- Y6ScGaN8 [C2/m], +1.5% uniaxial strain along [010]: GGA-PBEsol lattice constant a 21.78 Å, lattice constant b 3.398 Å, lattice constant c 5.835 Å, density 5.875 g/cm³, mean distance to the nearest neighbour 2.351 Å, shortest distance from N to its first shell of neighbours 2.281 Å
- ZrSn3S8 (zirconium tin sulfide), two-dimensional crystal, -2.4% biaxial strain in its plane: HSE calculated smallest direct gap 2.152 eV
- In3Ni2 [P-3m1]: GGA-PBE resistivity times mean free path, ρλ (along c) 19.51 10⁻¹⁶ Ω m²
- Ti3NiSi4 (titanium nickel silicide) [Pm], +1.5% uniaxial strain along [001]: GGA-PBEsol density of states within about 0.2 eV of the Fermi level 0.603 states/eV per atom
- intermetallic TiCu [P-6m2]: revTPSS (remark: doubtful: it includes the strain energy of another functional's geometry) formation energy 0.14 eV per atom [measured: TiCu (P4/nmm): formation enthalpy = -22.2 kJ/mol, or -0.115 eV/atom (powder, calorimetry)]
- ScGaAl2N4 (scandium gallium aluminum nitride) [P-42m], at 10 GPa: PET-MAD-S 1.6 (machine-learned potential) volume 11.1 Å³ per atom
- TiNbAlC (titanium niobium aluminum carbide) [P-6m2]: PW91 density of states within about 0.2 eV of the Fermi level 0.348 states/eV per atom
- In3GaP2As2 [Pmm2]: r²SCAN lattice constant a 4.153 Å, lattice constant b 8.354 Å, lattice constant c 5.898 Å, density 5.079 g/cm³, mean distance to the nearest neighbour 2.499 Å
- CaMn2Sb2 (calcium manganese antimonide) [P-3m1], -0.8% biaxial strain in the (0001) plane: r²SCAN largest spin moment on one atom 4.217 μB [measured: unstrained CaMn2Sb2 (trigonal CaAl2Si2-type, P-3m1): ordered moment = 2.8 μB (for Mn, neutron diffraction)]
- Ga3PAs2 [Imm2]: GGA-PBEsol shear modulus (Hill average) 46.44 GPa, Young's modulus (Hill average) 115.3 GPa, Poisson's ratio (Hill average) 0.241, Vickers hardness (empirical estimate) 7.013 GPa, longitudinal speed of sound in a polycrystal 5.242 km/s
- Ba2ZrVS6 (barium zirconium vanadium sulfide) [P-3m1], -1.5% biaxial strain in the (11-20) plane: GGA-PBE lattice constant a 6.806 Å, lattice constant c 5.824 Å, density 4.278 g/cm³, mean distance to the nearest neighbour 2.600 Å, shortest distance from S to its first shell of neighbours 2.393 Å, longest distance from S to its first shell of neighbours 2.537 Å
- WRuN [P4/nmm], -1.2% uniaxial strain along [100]: PET-OMat-S (machine-learned potential) energy relative to the unstrained cell 2.813 meV/atom, uniaxial stress, positive in tension -6.562 GPa
- Fe3Co2Pd5 [C2/m], -0.8% biaxial strain in the (100) plane: GGA-PBE volume 13.5 Å³ per atom
- ScInN2 (scandium indium nitride) [P3m1]: GGA-PBEsol lattice constant a 3.239 Å, lattice constant c 15.64 Å, density 6.583 g/cm³, mean distance to the nearest neighbour 2.264 Å
- GeO2 [C2]: PET-OMAD-S (machine-learned potential) volume 19.6 Å³ per atom [measured: GeO2 (P42/mnm): volume = 9.22 Å³/atom (diffraction)]
- intermetallic Co2NiCu [Pmm2], -3.6% biaxial strain in the (001) plane, other dimensions held: MACE-MPA-0 (machine-learned potential) energy relative to the unstrained cell 43.22 meV/atom, mean in-plane stress, positive in tension -19.40 GPa
- rutile IrO2, +1.5% biaxial strain in the (110) plane: MACE-MPA-0 (machine-learned potential) volume 11.3 Å³ per atom [measured: unstrained IrO2 (P42/mnm): volume = 10.68 Å³/atom (diffraction)]
- Cu2InGaSe4 (copper indium gallium selenide) [I-4], -1% biaxial strain in the (001) plane: GGA-PBE volume 23.9 Å³ per atom
- intermetallic MnPtNi6 [P4/mmm]: GGA-PBE density 10.58 g/cm³, mean distance to the nearest neighbour 2.532 Å, lattice constant a 3.611 Å, lattice constant c 7.245 Å, mean distance from the Mn site to its 12 nearest neighbours 2.534 Å
- CuAuSb [P4/nmm]: WC (remark: doubtful: it includes the strain energy of another functional's geometry) formation energy 0.34 eV per atom
- Fe4Mn [Fmmm]: GGA-PBEsol volume 10.8 Å³ per atom
- Si2O3H2 [R-3], +2.4% uniaxial strain along [0001]: LDA calculated band gap 6.24 eV
- AlScGa6N8 (aluminum scandium gallium nitride) [C2/m]: GGA-PBEsol mean electron effective mass 0.22 electron masses
- Mg3Hf2O7 [Cmc21], +4.5% biaxial strain in the (001) plane, other dimensions held: MACE-MPA-0 (machine-learned potential) energy relative to the unstrained cell 48.98 meV/atom, mean in-plane stress, positive in tension 13.89 GPa
- RuSi (ruthenium silicide) [Fm-3m], at 4.5 GPa: GGA-PBE density 7.529 g/cm³, mean distance to the nearest neighbour 2.424 Å, shortest distance from Ru to another atom 2.424 Å [measured: RuSi (cubic) at ambient pressure: density = 8.246 g/cm³]
- Cd4Te3Se [P-43m], -1% biaxial strain in the (111) plane: GGA-PBE lattice constant a 6.489 Å, density 5.539 g/cm³, mean distance to the nearest neighbour 2.761 Å, shortest distance from Se to its first shell of neighbours 2.713 Å, longest distance from Se to its first shell of neighbours 2.719 Å, strain normal to the (111) plane 0.801 %
- Al4TeSe2S [P3m1], +0.8% uniaxial strain along [1-100]: HSE06@PBE calculated band gap 1.16 eV
- Zn2SSe [P3m1], -4.5% biaxial strain in the (0001) plane: MACE-MPA-0 (machine-learned potential) volume 20.6 Å³ per atom
- AgTiS2 (silver titanium sulfide) [R3m], on the lattice of AgZrS2: revPBE density of states within about 0.2 eV of the Fermi level 0.567 states/eV per atom, mean Fermi velocity 2.113 10⁵ m/s, spin polarisation near the Fermi level 61.35 %, largest spin moment on one atom 0.748 μB
- NdVO3 (neodymium vanadium oxide) [Pm-3m]: GGA-PBEsol volume 11.0 Å³ per atom [measured: volume = 11.77 Å³/atom (diffraction)]
- ScB5N6 [P-62m]: PET-OMAD-S+D3(BJ) (machine-learned potential) volume 9.2 Å³ per atom
- KSnSb (potassium tin antimonide) [P6_3mc]: GGA-PBEsol shear modulus (Hill average) 13.41 GPa, Young's modulus (Hill average) 33.70 GPa, elastic constant C11 45.17 GPa, elastic constant C12 15.61 GPa, elastic constant C13 14.43 GPa